CsKCdSe2 (space group P-4m2) by r2SCAN => c13 19.03 GPa, c33 49.19 GPa, c44 5.62 GPa, Poisson's ratio from the Hill-averaged bulk and shear moduli 0.357, aggregate compressional wave velocity V_P 3.000 km s⁻¹, speed of sound (shear waves, polycrystal) 1.413 km s⁻¹
Li4ZrS3O (space group Cmc2_1), +0.8% axial strain in the [100] direction by HSE06@PBE => calculated minimum direct band gap 3.845 eV
tetragonal perovskite BaTiO3, +1% axial strain in the [100] direction by rigid-ion Morse (force field) (remark: doubtful) => ΔE vs. the undeformed cell 0.513 meV atom⁻¹, uniaxial tensile stress (negative in compression) 1.268 GPa
Rb2Mg2SbBi (space group P4mm), +1% axial strain in the [001] direction by PET-MAD-S 1.6 (machine-learned potential) (remark: without LO-TO splitting) => highest optical phonon frequency at Γ 253 cm^-1
GeGa4Te7 (space group P-3m1) by rev-vdW-DF2 => density 6.396 g cm⁻³, mean nearest-neighbour distance 2.817 Å, lattice parameter a 4.100 Å, lattice parameter c 22.20 Å, avg. NN distance at the Ga site (6 neighbors) 2.892 Å
Y4PSe3 (space group Pm-3m), keeping the Y4PTe3 lattice by PBE => calculated band gap 0.00 eV
NbSiC2 (space group P3m1), 25% unlike-species pairs, P3m1 ordering by PBEsol => lattice parameter a 3.196 Å, lattice parameter c 10.94 Å, density 4.977 g cm⁻³, mean nearest-neighbour distance 1.962 Å
YSc2N3 (space group P2_1/m) by PET-OMAD-S (machine-learned potential) => volume 12.2 A^3/atom
VIr3 (space group Pm-3m) by PBEsol => density 19.08 g cm⁻³, mean nearest-neighbour distance 2.683 Å, lattice parameter a 3.794 Å, avg. NN distance at the V site (12 neighbors) 2.683 Å; vs measured: a = 3.81 Å (diffraction)
SnGeO2 (space group P4/nmm), (001)-plane biaxial strain: +0.8% by rev-vdW-DF2 => ΔE vs. the undeformed cell 1.014 meV atom⁻¹, avg. in-plane stress (+ = tension) 1.472 GPa
Sc2AgTiN4 (space group P-6m2) by LDA => density of states within about 0.2 eV of the Fermi energy 0.210 states/eV per atom
In5GaN6 (space group P3m1) by PBEsol (remark: doubtful) => Voigt–Reuss–Hill shear modulus 56.31 GPa, polycrystalline Young's modulus (Hill) 149.1 GPa, c11 217.5 GPa, c12 108.8 GPa, c13 91.52 GPa, c33 250.3 GPa